HSE06 hybrid DFT gives NaAg$_{15}$Ga$_{16}$Se$_{24}$S$_{8}$ (P1) a net spin moment of 0.00 Bohr magnetons per atom. r2SCAN+U predicts that Sr$_{16}$Sc$_{7}$TiW$_{8}$O$_{48}$ (P$\bar{1}$) has a modulus of rigidity (G) of 74 GPa and a Young's modulus E of 193 GPa. BEEF-vdW, on RPBE's structures gives the (001) surface of Mn2RhGe3 (Cmmm) an O adsorption energy (BEEF-vdW) of -0.12 eV. r2SCAN+rVV10 predicts that rutile magnesium fluoride (P4$_{2}$/mnm) has a calculated density of 3.21 g/cc and a cohesive energy of 5.07 eV atom⁻¹. In experiments on MgF2 (P42/mnm), the density is 3.148 g/cm³ (sellaite) and the cohesive energy is 352 kcal/mol. r2SCAN meta-GGA predicts that Sr$_{5}$Bi$_{3}$O (Pnma) has a computed band gap E$_{g}$ of 0.00 eV. HSE06 hybrid DFT gives ScAlCO (P6$_{3}$mc) a computed minimum direct band gap of 3.46 eV. r2SCAN meta-GGA predicts that Ba$_{2}$Zn$_{3}$Ge$_{5}$ (P$\bar{4}$m2) has a modulus of rigidity (G) of 33 GPa and a Young's modulus E of 82 GPa. r2SCAN, against HSE06's band edges gives interstitial Co in Bi2ZrO5 (Pnma) a donor transition level below the conduction band minimum of 0.65 eV, an acceptor charge transition level referenced to the VBM of 2.04 eV and a deepest defect level measured from the nearest band edge of 0.65 eV. r2SCAN meta-GGA predicts that CsRe(PO4)2 (P-3) (remark: the magnetic order is undecided) has a net spin moment of 0.00 Bohr magnetons per atom. r2SCAN meta-GGA predicts that the (010) surface of AgMgGaSe$_{3}$ (Cm) has an ionisation energy of 5.84 eV. r2SCAN+U predicts that Ca4MnF10 (I4/m) has a heat of formation of -3.98 eV atom⁻¹. RPBE gives the (210) surface of YPdAg (Pnma) (slab: large) a ΔE_H (RPBE) of -0.33 eV, a ΔE_S (RPBE) of -2.002 eV and a difference in energy of adsorption (H minus S) at the GGA-RPBE level of 1.67 eV. DD-r2SCANH with spin-orbit coupling predicts that AgBiO$_{2}$ (P2$_{1}$/m) has an offset of the lowest direct gap above the band gap computed with DD-r²SCANH of 0.63 eV. r2SCAN meta-GGA predicts that ScMn$_{6}$Sn$_{6}$ (P6/mmm) has a heat of formation of -0.15 eV atom⁻¹. r2SCAN meta-GGA gives Mn$_{2}$Al$_{3}$Si$_{2}$ (Cm) a calculated density of 4.45 g/cc, a signed distance to the hull of all other phases (positive above) of 130 meV atom⁻¹, a cohesive energy of 3.94 eV atom⁻¹ and a N(E$_{F}$) of 0.28 per eV per atom. DFT (PBEsol) gives PrNb2Ir2 (I4/mmm) a bulk modulus K of 168 GPa. r2SCAN+rVV10 predicts that Cd2Ta2O7 (Fd-3m) has a heat of formation of -2.54 eV atom⁻¹. r2SCAN meta-GGA predicts that the (20-1) surface of Hf3TiN (C2/m) (remark: on (20−1), next to Hf and Ti) has a r2SCAN H$_{2}$O* dissociation barrier of 0.10 eV, an energy of the H$_{2}$O dissociation transition state with the r2SCAN functional of -1.093 eV and an E$_{FS}$(H$_{2}$O dissociation, adjacent fragments, r²SCAN) of -3.73 eV. r2SCAN meta-GGA gives the (100) surface of CaIr$_{2}$GaGe (I4mm) a r²SCAN adsorption energy E$_{ads}$ of molecularly adsorbed N$_{2}$ of -0.90 eV. r2SCAN meta-GGA predicts that Nd$_{4}$CuTe$_{3}$ (Cmmm) (remark: 4f moments left out; the magnetic order is undecided) has a net spin moment of 0.07 Bohr magnetons per atom. r2SCAN meta-GGA predicts that a neutral O vacancy in IrVO5 (C2/c) has a total magnetic moment change ΔM upon vacancy formation of 0.09 Bohr magnetons. r2SCAN meta-GGA gives Sc$_{2}$AlC MAX phase (no spin) a bulk modulus K of 92 GPa. r2SCAN+rVV10 predicts that the (201) surface of Ba2Zr3S8 (C2/m) has a surface energy σ of 0.60 J/m^2. r2SCAN+rVV10 predicts that ordered Sn$_{0.2}$Ge$_{0.8}$Te$_{0.8}$Se$_{0.2}$ (R3m) has a modulus of rigidity (G) of 27 GPa and a Young's modulus E of 65 GPa. r2SCAN meta-GGA gives Ba$_{2}$Sn$_{3}$S$_{8}$ (C2/m) a calculated density of 4.07 g/cc, a signed distance to the hull of all other phases (positive above) of 57 meV atom⁻¹ and a cohesive energy of 3.97 eV atom⁻¹. r2SCAN+U predicts that Ca7CuNi12O32 (Cm) (remark: the magnetic order is undecided) has a max. atomic moment of 0.58 Bohr magnetons, a net magnetization of 0.02 T and a lowest energy among non-FM spin configurations, referenced to FM of 0.0 meV per magnetic atom. PBE0 gives KSn(SO$_{4}$)F (P$\bar{1}$) a mean atomic volume of 17.5 A^3/atom. When it is measured, the volume is 16.49 Å³/atom (diffraction). r2SCAN meta-GGA predicts that NdGaSb$_{2}$ (I$\bar{4}$2d) has a calculated density of 7.08 g/cc, a signed distance to the hull of all other phases (positive above) of 73 meV atom⁻¹ and a N(E$_{F}$) of 0.23 per eV per atom. Measurements on NdGaSb2 (tetragonal, I41/amd) find a density of 7.209 g/cm³ (single crystal, calculated from X-ray cell). r2SCAN meta-GGA predicts that the (012) surface of Cu$_{2}$CdSnTe$_{2}$S$_{2}$ (Fmm2) has a surface energy σ of 0.32 J/m^2. r2SCAN+rVV10 predicts that the (110) surface of Hg5Ga2Se8 (I-4m2) has a surface energy σ of 0.39 J/m^2. r2SCAN+U+rVV10 predicts that La$_{2}$MgNiO$_{6}$ (R$\bar{3}$) has a heat of formation of -2.84 eV atom⁻¹. r2SCAN meta-GGA gives PdSnSe (P2$_{1}$3) a bulk modulus K of 96 GPa.